Calculated properties

[hybrid DFT (HSE06)] C3H14F2N2O13S2U2 [#4]: computed band gap = 4.42 eV
[hybrid DFT (HSE06)] GdScS2I2 [#25]: computed band gap = 2.91 eV
[hybrid DFT (HSE06)] C14H16B2F4N4 [#14]: computed band gap = 2.46 eV
[r2SCAN+rVV10] Rb3Ce3ZrSe8 [#166]: computed band gap = 0.54 eV
[GW (G₀W₀@r2SCAN)] Cd2ZnTe2Se [#36]: computed band gap = 2.00 eV
[DFT (r2SCAN)] BaPd3Pt2 [#191]: computed band gap = 0.00 eV
[hybrid DFT (HSE06)] La2Ir2AsPO2 [#99]: computed band gap = 0.00 eV
[hybrid DFT (HSE06)] potassium yttrium polyphosphate [#15]: computed band gap = 7.48 eV
[hybrid DFT (HSE06)] Sr6ZnRu2O12 [C2/m]: computed band gap = 2.52 eV
[hybrid DFT (HSE06)] Rb3HoSc2Te6 [#12] (remark: 4f levels left out): computed band gap = 1.70 eV
[hybrid DFT (HSE06)] LaY7O12 [#15]: computed band gap = 5.57 eV
[hybrid DFT (HSE06)] La(BF4)3 [#176]: computed band gap = 9.28 eV
[hybrid DFT (HSE06)] Y6O5F8 [#1]: computed band gap = 6.56 eV
[r2SCAN+rVV10] KCuTeSe3 [#11]: computed band gap = 0.00 eV
[hybrid DFT (HSE06)] Li2Bi(CO3)(PO4) [#4]: computed band gap = 5.24 eV
[hybrid DFT (HSE06)] Sr2NiPtO6 [#8]: computed band gap = 0.81 eV
[hybrid DFT (HSE06)] (NH4)2PtI6 [Fm-3m]: computed band gap = 0.92 eV [measured: band gap = 1.36 eV (cubic vacancy-ordered double perovskite, UV-vis absorption)]
[hybrid DFT (HSE06)] TlYBi2O6 [#146]: computed band gap = 3.63 eV
[hybrid DFT (HSE06)] iron carbonate [#15]: computed band gap = 3.88 eV
[hybrid DFT (HSE06)] La2NiO4 [I4/mmm]: computed band gap = 2.62 eV [measured: band gap = 4.0 eV (K2NiF4 type)]
[hybrid DFT (HSE06)] K2SCl6 [Fm-3m]: computed band gap = 2.62 eV
[DFT (r2SCAN)] Li3PmSc2S6 [C2/m] (remark: 4f levels left out): computed band gap = 2.00 eV
[hybrid DFT (HSE06)] CaRh4O8 [R-3m]: computed band gap = 0.00 eV
[GW (G₀W₀@r2SCAN)] α-ZrNI [Pmmn]: computed band gap = 2.79 eV